Cr2N (P-31m, #162) by DFT (r2SCAN) -> cell length a 4.857 angstrom, c 4.535 angstrom; vs experiment: a = 4.796, c = 4.47 Å (hexagonal)
V2CaO6 (C2/m, #12) by r2SCAN+D3 -> atomic volume 14 Å^3/atom
Cr3C2 (Pnma) by HSEsol -> spin magnetic moment μS on the chromium atom 2.21 μB, spin magnetic moment μS on the carbon atom 0.17 μB
TlPbI3 (Cmcm), on the r2SCAN+rVV10 structure by r2SCAN0 -> calculated band gap 3.6 eV; vs experiment: band gap 2.23 eV (powder, 295 K, diffuse reflectance)
Cu2NiSn (Fm-3m) by r2SCAN+D3 -> cell length a 5.958 angstrom; vs experiment: a = 5.958 Å (Cu2MnAl type)
Sn2ZnNa2S6 (Fdd2, #43) by HSEsol -> cell length a 12.920 angstrom, length of lattice vector b 23.480 angstrom, c 7.281 angstrom; vs experiment: a = 12.951, b = 23.58, c = 7.285 Å (293 K, diffraction, on the paper's own axes)
CaFeSi2O6 (C2/c) by BEEF-vdW -> bulk elastic modulus 97 GPa; vs experiment: bulk modulus 120 GPa (hedenbergite, single crystal, 298 K, adiabatic)
Ruddlesden-Popper TiSr2O4 by HSEsol -> formation enthalpy -3.3 eV atom⁻¹; vs experiment: formation enthalpy -2288 kJ/mol (298 K, Kubaschewski's thermochemical tables)
Tl2Te3 (Cc, #9) by PBE0 -> calculated band gap 1.5 eV; vs experiment: Tl2Te3 (C2/c): band gap 0.7 eV (single crystal, conductivity and Hall effect)
NiSc (Pm-3m, #221) by revTPSS -> atomic volume 15 Å^3/atom; vs experiment: volume 15.94 Å³/atom (diffraction)
Fe4O5 (Cmcm, #63) by r2SCAN+D3 -> magnetization M 0.5 μ_B/atom
PdCs2Se8 (I41/acd, #142) by DFT (PBE) -> formation enthalpy -0.5 eV atom⁻¹
ilmenite TiMgO3 by r2SCAN+D4 -> second-order elastic constant C33 286 GPa, second-order elastic constant C44 87.9 GPa, second-order elastic constant C66 101 GPa
FeKO2 (Pbca, #61) by DFT (PBE) -> atomic volume 16 Å^3/atom; vs experiment: volume 15.55 Å³/atom (diffraction)
fcc Pt by rVV10 -> spin magnetic moment μS on the platinum atom 0.00 μB
delta′-Al3Li by HSE06+D3 -> shear modulus (isotropic average) 55.6 GPa, E_iso 134 GPa, isotropic Poisson's ratio 0.209, second-order elastic constant C11 167 GPa, second-order elastic constant C12 32.0 GPa, second-order elastic constant C13 32.0 GPa
Dy2S3 (Pnma, #62) by SCAN -> cell length a 7.267 angstrom, length of lattice vector b 3.857 angstrom, c 15.123 angstrom; vs experiment: a = 10.624, b = 3.866, c = 10.444 Å (X-ray diffraction, on the paper's own axes)
forsterite (Mg2SiO4) (Pnma) by DFT (r2SCAN) -> calculated Eg^dir 5.69 eV; vs experiment: band gap 8.7 eV (forsterite, 300 K, normal-incidence specular reflectance)
SnP2S6 (R3) by rev-vdW-DF2 -> cell length a 6.034 angstrom, c 19.344 angstrom; vs experiment: a = 5.999, c = 19.424 Å (layered rhombohedral R3, hexagonal setting)
Ba3P3O10Cl (Pca21) by revTPSS -> formation enthalpy -2.7 eV atom⁻¹
hcp Tb by DFT-LDA -> shear modulus (isotropic average) 23.7 GPa, E_iso 60.7 GPa, isotropic Poisson's ratio 0.278, second-order elastic constant C11 76.6 GPa, second-order elastic constant C12 22.2 GPa, second-order elastic constant C13 32.3 GPa; vs experiment: shear modulus 22.8 GPa (hcp), Young's modulus 58 GPa, Poisson's ratio 0.261 (derived from other measured elastic data), C11 69.2 GPa (hexagonal, single crystal, 298 K), C12 25 GPa (single crystal), C13 21.79 GPa (α, close-packed hexagonal, single crystal, 300 K)
Cr23C6 (Fm-3m) by r2SCANh -> atomic volume 12 Å^3/atom; vs experiment: volume 10.41 Å³/atom (diffraction)
RbPSe6 (Pca21, #29) by r2SCAN+D3 -> cell length a 11.809 angstrom, length of lattice vector b 6.858 angstrom, c 11.430 angstrom; vs experiment: a = 11.776, b = 6.858, c = 11.46 Å (293 K, diffraction, on the paper's own axes)
KTaO3 (Pm-3m) by HSEsol -> bulk elastic modulus 223 GPa; vs experiment: bulk modulus 235 GPa (cubic perovskite, adiabatic)